Computed values

MnNiP2S6 in C2 by rSCAN => total magnetic moment per atom 0.30 μB per atom
tetragonal Ti2LaKO6 in No. 123, +3.6% shear strain between [100] and [001] by DFT-PBEsol => total energy per atom referenced to zero strain 4.754 meV atom⁻¹, shear stress 3.591 GPa
orthorhombic SnSi2O6 in No. 21 by rigid-ion Morse (force field) => volume per atom 16.8 Å³ per atom
hexagonal MoHfN2 in No. 187 by PET-MAD-S 1.6 (machine-learned potential) => C44 150.4 GPa, Poisson's ratio (Voigt–Reuss–Hill average) 0.230, vL (polycrystal) 6.131 km s⁻¹, vt (polycrystal) 3.629 km s⁻¹, elastic Debye temperature θD 544.8 K
tetragonal AgLiSe in No. 129, +2% biaxial strain in the (001) plane, other dimensions held by MACE-MPA-0 (machine-learned potential) => total energy per atom referenced to zero strain 4.378 meV atom⁻¹, mean in-plane stress (negative in compression) 1.777 GPa
19H-silicon carbide, +2.25% biaxial strain in the (11-20) plane by DFT-PBEsol => volume per atom 10.8 Å³ per atom [experimental value: unstrained SiC (P3m1): volume 10.34 Å³/atom (diffraction)]
V3WS8 in Imm2 by DFT (LDA) => mean density of states in a window of roughly ±0.4 eV centred on EF 0.569 states/eV per atom, electron spin polarization in an energy window around EF -6.73 %, maximum atom-resolved spin moment 0.444 Bohr magnetons
SnTiF8, sheet by LAK => ionisation energy 11.28 eV
trigonal InSc2Y3N6 in No. 156 by hybrid DFT (HSE06) => calculated VBM–CBM gap 1.47 eV
wurtzite zinc telluride in No. 186, +3% biaxial strain in the (0001) plane by PBE0@PBE => calculated smallest direct gap 2.561 eV [experimental value: ZnTe (P63mc): band gap 2.3 eV (nanostructure, micro-photoluminescence of single nanowires at room temperature)]
HfSSe, sheet, +0.8% biaxial strain in its plane by DFT-PBEsol => electron affinity 5.18 eV
hexagonal gallium arsenide in No. 186, on the lattice of InAs by GFN1-xTB (tight binding) => C44 20.71 GPa, Poisson's ratio (Voigt–Reuss–Hill average) 0.155, vL (polycrystal) 3.628 km s⁻¹, vt (polycrystal) 2.317 km s⁻¹, elastic Debye temperature θD 249.4 K [experimental value: unstrained GaAs (F-43m): Poisson's ratio 0.25, longitudinal speed of sound 5.24 km/s, transverse speed of sound 3.35 km/s (single crystal, 300 K, piezoelectrically active shear mode), Debye temperature 360 K (effective value at 300 K)]
L12 lanthanum tristannide in No. 221 by PBE+SOC => volume per atom 27.9 Å³ per atom [experimental value: volume 27.17 Å³/atom (diffraction)]
monoclinic Cr4KCsAs4 in No. 12, at 1 GPa by DFT (LDA) => mean density of states in a window of roughly ±0.2 eV centred on EF 0.330 states/eV per atom
monoclinic Ga3InPAs3 in No. 6, -0.75% uniaxial strain along [010] by PBE0@PBE => calculated smallest direct gap 1.613 eV
hexagonal Rh3LaSi2 in No. 191 by vdW-DF => volume per atom 17.6 Å³ per atom
rhombohedral VTaSi2 in No. 166 by DFT-PBE => volume per atom 15.8 Å³ per atom
hexagonal Al3ScC3 in No. 187 by DFT-PBEsol => volume per atom 13.3 Å³ per atom [experimental value: Al3ScC3 (P63/mmc): volume 11.68 Å³/atom (diffraction)]
monoclinic PtRuGeSi in No. 4, +3% biaxial strain in the (010) plane by DFT-PBE => volume per atom 14.8 Å³ per atom
rhombohedral ordered HfGe0.5Sn0.5 in No. 160 by DFT-PBE => ΔEf -0.20 eV/atom
Ba2AlNbO6 in P4/mmm, on the lattice of Ba2FeNbO6 by DFT-PBEsol => calculated VBM–CBM gap 0.45 eV
NiCu5 in C2/m by DFT-PBEsol => mean density of states in a window of roughly ±0.2 eV centred on EF 0.417 states/eV per atom
tetragonal PbTiBa2O6 in No. 99 by MACE-MPA-0 (machine-learned potential) (remark: without LO-TO splitting) => maximum zone-center phonon frequency (no LO-TO splitting) 685 cm^-1
Gd2CO5 in Cmcm by PBE+U => ΔEf -3.20 eV/atom
rocksalt mercury sulfide by CHGNet 0.3.0 (machine-learned potential) => vL (polycrystal) 2.772 km s⁻¹, vt (polycrystal) 0.782 km s⁻¹, elastic Debye temperature θD 95.19 K [experimental value: HgS (cinnabar, P3121): longitudinal speed of sound 2.4 km/s, transverse speed of sound 1.27 km/s; HgS (phase not stated): Debye temperature 152 K (calorimetric, extrapolated to 0 K)]
orthorhombic Bi2AlPbLi in No. 47, +1.2% biaxial strain in the (001) plane by DFT (LDA) => total energy per atom referenced to zero strain 0.843 meV atom⁻¹, mean in-plane stress (negative in compression) 0.338 GPa
orthorhombic AlInCdO4 in No. 74, +3.38% shear strain between [001] and [100] by DFT-PBE => mean NN distance 2.020 Å, minimum distance from In to its nearest neighbors 2.155 Å, longest center-to-vertex distance in the In coordination polyhedron 2.212 Å
MnFeAuAl in F-43m, on the lattice of MnFeNiAl by DFT-PBEsol => mean density of states in a window of roughly ±0.2 eV centred on EF 0.501 states/eV per atom, average Fermi velocity 3.997 10⁵ m/s, electron spin polarization in an energy window around EF 14.84 %, VRH shear modulus G 83.26 GPa, Young's modulus E in the Hill approximation 231.9 GPa, C11 392.1 GPa
orthorhombic VWO4 in No. 65, -0.5% biaxial strain in the (010) plane by DFT-PBE => lattice constant a 6.611 Å, lattice parameter b 6.867 Å, c-axis length 2.847 Å, ρ 7.676 g cm⁻³, mean NN distance 1.961 Å, minimum distance from O to its nearest neighbors 1.935 Å
monoclinic Al4PAs2Sb in No. 8 by PET-MAD-S 1.6+D3(BJ) (machine-learned potential) => volume per atom 23.5 Å³ per atom
tetragonal Al2TlCAs in No. 99, +1% biaxial strain in the (001) plane by DFT (LDA) (remark: doubtful) => mean density of states in a window of roughly ±0.2 eV centred on EF 0.103 states/eV per atom
tetragonal Sn2LaKO6 in No. 123 by DFT-PBEsol => ΔEf -2.02 eV/atom